Calculations on As2Mn (space group Pnnm, orthorhombic) with r2SCAN yield a volume per atom of 18.5 A^3/atom.
With PBE, we obtain for S4SiSr2 (space group P21, monoclinic) a ρ of 3.11 g cm⁻³, a signed distance to the hull of all other phases (positive above) of -59 meV atom⁻¹ and a cohesive energy of 4.45 eV atom⁻¹. Experimentally, S4SiSr2 (monoclinic, P21/m) has a density of 3.23 g/cm³ (X-ray density).
Calculations on IO2 (space group P21/c, monoclinic) with r²SCAN+rVV10 yield a net magnetic moment μ of 0.00 μ_B/atom.
Calculations on TiMn2Ge2 (space group I4/mmm) (transition: Curie) with PBE linear response yield a linear-response Curie–Weiss temperature ΘCW of 522 K and a linear-response magnon bandwidth W of 202 meV.
Calculations on Ba2CeO6Ta (space group Fm-3m, cubic) with r2SCAN yield a volume per atom of 16.1 A^3/atom.
Calculations on CoMgSi (space group P4/nmm, tetragonal) with r2SCAN yield an elastic shear modulus of 66 GPa and a tensile modulus of 165 GPa.
Calculations on IrNaS2 (space group P-3m1, trigonal) with HSE06 yield a calculated minimum direct band gap of 2.36 eV.
Calculations on AgF10LiTe2 (space group P-1, triclinic) with HSE06+D3 yield a calculated energy gap of 5.55 eV.
Calculations on NiPaSi (space group P-3m1, trigonal) with r2SCAN yield a net magnetic moment μ of 0.00 μ_B/atom.
With r²SCAN+rVV10, we obtain for AsMgNa (space group P4/nmm, tetragonal) a volume per atom of 22.6 A^3/atom. Experiment gives it a volume of 23.18 Å³/atom (diffraction).
Calculations on WGeP (space group C2/m) with r2SCAN yield a volume per atom of 15.7 A^3/atom.
With r2SCAN, we obtain for LiS4 (space group C2) a volume per atom of 25.8 A^3/atom.
With PBE, we obtain for Be2H2O12S3 (space group P1, triclinic) a volume per atom of 12.8 A^3/atom.
Calculations on AgPtF6 (space group P-1) with r2SCAN yield a net magnetic moment μ of 0.12 μ_B/atom.
Calculations on CsTaTe3 (space group P63/mmc, hexagonal) with r2SCAN yield a net magnetic moment μ of 0.00 μ_B/atom.
With r2SCAN, we obtain for BaCF2MnO3 (space group P63/m, hexagonal) a largest local moment of 4.10 μB, a volume magnetization μ0M of 0.00 T and an energetic preference for ferromagnetism over the lowest-lying alternative ordering of -12 meV per magnetic atom.
Calculations on Ti5CuSn3 (space group P63/mcm) with PBE yield an E_form of -0.35 eV atom⁻¹.
With r²SCAN+U, we obtain for Cr2FO3 (space group Cmcm, orthorhombic) a largest local moment of 2.24 μB, a volume magnetization μ0M of 0.97 T, a magnitude of the spin polarisation of the Fermi-level density of states of 100 % and an energetic preference for ferromagnetism over the lowest-lying alternative ordering of 34 meV per magnetic atom.
Calculations on O6SrTa2 (space group Pbam, orthorhombic) with DD-r²SCANH with spin-orbit coupling yield a calculated energy gap of 5.58 eV. Experimentally, O6SrTa2 (phase not stated) has a band gap of 4.4 eV (powder).
With r2SCAN, we obtain for Mn2NiSi6 (space group Cmmm, orthorhombic) an elastic shear modulus of 109 GPa and a tensile modulus of 263 GPa.
Calculations on CdF4Fe (space group C2/c, monoclinic) (double counting: following, kelvin: 600) with PBEsol+DMFT at 600 K yield a relative DMFT spectral weight of the magnetic ions at the poorer gap edge (taken as 0 for no gap or a gap set by a wide band) of 0.0 %.
With r²SCAN+rVV10, we obtain for BaP2Pd2 (space group P4/mmm, tetragonal) a ρ of 6.66 g cm⁻³, a signed distance to the hull of all other phases (positive above) of -16 meV atom⁻¹, a cohesive energy of 4.55 eV atom⁻¹ and a density of states at the Fermi level of 0.20 per eV per atom.
With r2SCAN, we obtain for Al2Au2U (space group C2/m, monoclinic) an E_form of -0.38 eV atom⁻¹.
Calculations on As3BiSi4 (space group P-3m1, trigonal) with r²SCAN+rVV10 yield a compression modulus of 35 GPa.
With r²SCAN+rVV10, we obtain for GaF3·2H2O (space group C2/m, monoclinic) a volume per atom of 8.9 A^3/atom.
With r2SCAN, we obtain for rock-salt VC (space group Fm-3m) a ρ of 5.87 g cm⁻³, a signed distance to the hull of all other phases (positive above) of 72 meV atom⁻¹, a cohesive energy of 6.68 eV atom⁻¹ and a density of states at the Fermi level of 0.54 per eV per atom. In the lab, it shows a density of 5.71 g/cm³ (cubic, theoretical density) and a cohesive energy of 6.93 eV per atom (NaCl type).
With r²SCAN+U, we obtain for CrCsF4 (space group P4/mmm, tetragonal) a ρ of 4.39 g cm⁻³ and a signed distance to the hull of all other phases (positive above) of 11 meV atom⁻¹.
Calculations on Pt3SiZr2 (space group R-3m, rhombohedral) with r2SCAN yield a volume per atom of 16.7 A^3/atom.
With r2SCAN, we obtain for Li2Mg4GeAs2 (space group P-3m1) a net magnetic moment μ of 0.00 μ_B/atom.
Calculations on LiCd2GaS4 (space group I-4) with HSEsol yield a volume per atom of 21.8 A^3/atom.
Calculations on BaGeOS2 (space group Ama2) with r²SCAN+rVV10 yield a volume per atom of 24.6 A^3/atom.
Calculations on CrMoO4 (space group I41md, tetragonal) with r²SCAN+U yield a largest local moment of 2.41 μB, a volume magnetization μ0M of 0.73 T and an energetic preference for ferromagnetism over the lowest-lying alternative ordering of 18.3 meV per magnetic atom.